First-principles data

Calculations on orthorhombic Ba2CaHf3O9 (No. 38) (+1.2% [100] uniaxial strain) with PET-OMAD-S (machine-learned potential) yield a strain-induced change in total energy of 1.743 meV/atom and a uniaxial stress (tension positive) of 3.287 GPa.
With PBE+D3(BJ), we obtain for rhombohedral SnSb2O4 (No. 166) (at p = 0.5 GPa) a DOS at the Fermi level of 0.173 states/eV per atom.
With HSE06@PBE, we obtain for tetragonal ordered Cs0.5Rb0.5SnI3 (No. 123) a computed Eg of 0.42 eV. As measured, Cs0.5Rb0.5SnI3 (alloy, Pnma) has a band gap of 1.5 eV (film, photoluminescence peak).
With PBE+D3(BJ), we obtain for trigonal ordered Ga0.5Al0.5Sb0.75P0.25 (No. 156) ((0001) plane strained biaxially by +1.5%) (remark: doubtful: it includes the strain energy of another functional's geometry) a strain-induced change in total energy of 2.019 meV/atom.
With PBE, we obtain for orthorhombic BaCo2CN (No. 69) a D(E) averaged from about 0.2 eV below to about 0.2 eV above EF of 0.555 states/eV per atom.
With SevenNet-l3i5 (machine-learned potential), we obtain for TiTa2NbCo8 (P3m1) an elastic stiffness constant C44 of 39.95 GPa.
With PBEsol, we obtain for hexagonal LiAlPBr (No. 186) (same cell size and shape as LiAlPCl) a computed Eg of 0.00 eV.
With PBE0@PBE, we obtain for zircon-type LuPO4 (No. 141) (at p = 5 GPa) a computed Eg^dir of 9.040 eV. In the lab, LuPO4 (I41/amd) at ambient pressure shows a band gap of 8.27 eV (approximate).
Calculations on monoclinic ordered In0.375Al0.625Sb (No. 8) (+3% biaxial strain parallel to (010), zero out-of-plane strain) with r2SCAN yield a computed Eg^dir of 0.692 eV.
With r2SCAN, we obtain for tetragonal ordered Rb0.5K0.5Cl (No. 123) a static dielectric constant of 5.1.
Calculations on monoclinic RuCo2NiSi8 (No. 8) (+2.25% [001]/[010] shear strain) with PBEsol (remark: doubtful) yield a strain-induced change in total energy of 1.293 meV/atom.
With PBEsol, we obtain for Mg2PBr (P-6m2) an E_form of -0.77 eV atom⁻¹.
Calculations on Ge2SeTe (R-3m) with HSE06@PBE yield a computed Eg of 0.44 eV.
Calculations on orthorhombic HfTaSi (No. 62) with AM05 yield a D(E) averaged from about 0.4 eV below to about 0.4 eV above EF of 0.502 states/eV per atom.
With PBE0@PBE, we obtain for PbBe3O4 (P-62c) a computed Eg of 5.21 eV.
Calculations on rhombohedral Ti2Ru4PtAl3 (No. 160) (+1.5% [0001] uniaxial strain) with r²SCAN+rVV10 yield a D(E) averaged from about 0.2 eV below to about 0.2 eV above EF of 0.332 states/eV per atom, a strain-induced change in total energy of 2.729 meV/atom and a uniaxial stress (tension positive) of 4.287 GPa.
With PBE, we obtain for SiGe (R-3m) a G_VRH of 54.98 GPa, a Young's modulus (Voigt–Reuss–Hill average) of 132.3 GPa, an elastic stiffness constant C11 of 154.7 GPa, an elastic stiffness constant C12 of 38.47 GPa and an elastic stiffness constant C13 of 29.63 GPa.
With optB88-vdW, we obtain for monoclinic WTeMo2O12 (No. 8) a volume per atom of 14.4 A^3/atom.
Calculations on hexagonal PbCdS2 (No. 187) with r²SCAN+rVV10 yield an E_form of -0.45 eV atom⁻¹.
Calculations on SnGe3Si8 (P3m1) with PBEsol (remark: doubtful: it includes the strain energy of another functional's geometry) yield an E_form of 0.07 eV atom⁻¹.
With SCAN, we obtain for tetragonal MgHfO3 (No. 99) an E_form of -3.20 eV atom⁻¹.
Calculations on rhombohedral Sr2Hg4CdSn (No. 166) with PBE yield a D(E) averaged from about 0.2 eV below to about 0.2 eV above EF of 0.493 states/eV per atom, a G_VRH of 7.53 GPa, a Young's modulus (Voigt–Reuss–Hill average) of 21.01 GPa, an elastic stiffness constant C11 of 43.88 GPa, an elastic stiffness constant C12 of 28.59 GPa and an elastic stiffness constant C13 of 24.40 GPa.
Calculations on rhombohedral ordered Ga0.5In0.5As0.5Sb0.5 (No. 160) (+4.5% [0001] uniaxial strain, lateral dimensions fixed) with PBEsol+D3(BJ) yield a strain-induced change in total energy of 17.71 meV/atom and a uniaxial stress (tension positive) of 4.672 GPa.
Calculations on cubic RbAgF3 (No. 221) (+0.5% [111] uniaxial strain) with PBEsol yield a D(E) averaged from about 0.2 eV below to about 0.2 eV above EF of 0.273 states/eV per atom, a strain-induced change in total energy of 0.018 meV/atom and a uniaxial stress (tension positive) of 0.216 GPa.